Simulation summary

GFN1-xTB (tight binding) predicts that Al5P4Sb (#160) has a volume of 22.0 Å³/atom.
Experimentally, MnSnF6 (R-3) has a volume of 14.93 Å³/atom (diffraction). GGA-PBEsol gives MnSnF6 (#148) (remark: not the ground state; doubtful: two programs disagree under PBEsol) a volume of 15.3 Å³/atom.
Experimentally, TiTe2 (P-3m1) has a volume of 26.76 Å³/atom (diffraction). r²SCAN+rVV10 gives TiTe2 (titanium ditelluride) (#227) a volume of 27.8 Å³/atom.
r²SCAN predicts that MgAgInSn (#8) has a volume of 24.1 Å³/atom.
GGA-PBEsol predicts that NbTi3C2 (#6) has a volume of 13.1 Å³/atom.
HSE12 predicts that ScGa2Al2N5 (#160) (biaxial ε_∥ = +1%, (0001) plane) has a volume of 11.7 Å³/atom.
In the lab, TaC (Fm-3m) shows a volume of 11.04 Å³/atom (diffraction). r²SCAN predicts that rock-salt TaC (Fm-3m) has a volume of 11.1 Å³/atom.
GFN1-xTB (tight binding) gives Al6As5Sb (#115) (under 2 GPa pressure) a volume of 21.7 Å³/atom.
Measurements on unstrained CoB (Pnma) find a volume of 7.86 Å³/atom (diffraction). MACE-MPA-0 (machine-learned potential) gives CoB (Pnma) (-1.6% biaxial strain in the (001) plane) a volume of 7.6 Å³/atom.
DFT-LDA predicts that Nb2PtNi (#139) has a volume of 14.6 Å³/atom.
MS1 gives Ca3SeC3 (#65) (+1% [010] uniaxial strain) a volume of 21.7 Å³/atom.
HSE12+SOC predicts that La2PdIrMg4 (#38) has a volume of 23.4 Å³/atom.
GGA-PBEsol gives Rh2PdZn3 (P4/mmm) a volume of 13.3 Å³/atom.
r²SCAN predicts that Co2ZrGe2 (I4/mmm) has a volume of 14.4 Å³/atom.
r²SCAN+SOC gives Pd4AuIn (#12) (under 9 GPa pressure) a volume of 15.2 Å³/atom.
PBE0-1/3+SOC predicts that Pb3Ge4S3Se4 (R3m) (remark: doubtful: it relaxed to a cell whose proportions differ from the given one's by over 8%) has a volume of 25.0 Å³/atom.